Simulation summary

When hcp Cd in P63/mmc (at 1.5 GPa) is calculated with DFT (r2SCAN), the electrical resistivity at 300 K is 11 uOhm cm. In the lab, Cd (hcp, P63/mmc) at ambient pressure shows a resistivity of 6.8 μΩ cm.
We ran PBEsol+DMFT on W3MoS4Te4 in P3m1 (-3% biaxial strain in the (0001) plane, other dimensions held) and found that its maximum dynamically screened moment of a d shell in the paramagnetic state is 0.029 Bohr magnetons and its largest equal-time local magnetic moment of any d shell is 1.752 Bohr magnetons.
When triclinic BeZnTeSe in P1 is calculated with DD-RSH-CAM, the computed band gap is 2.9 eV.
We ran PET-OMat-S (machine-learned potential) on tetragonal FeSi2 and found that its volume per atom is 13 Å^3/atom. As measured, FeSi2 (P4/mmm) has a volume of 12.88 Å³/atom (diffraction).
We ran DFT-LDA on hexagonal F in P6_3/m (at 1 GPa) and found that its computed lowest direct bandgap is 2.288 eV.
When SnHg4Se5 in I-4 is calculated with DFT-LDA, the direction-averaged hole mass mh (harmonic mean) is 1.592 m_e.
When CuAl in Pm-3m is calculated with PET-OMat-S (machine-learned potential), the volume per atom is 13 Å^3/atom. As measured, CuAl (C2/m) has a volume of 14.03 Å³/atom (diffraction).
When tetragonal YNbO4 in I41/a (+1.5% uniaxial strain along [001]) is calculated with optB86b-vdW, the computed lowest direct bandgap is 4.069 eV. In the lab, unstrained YNbO4 (C2/c) shows a band gap of 4.1 eV.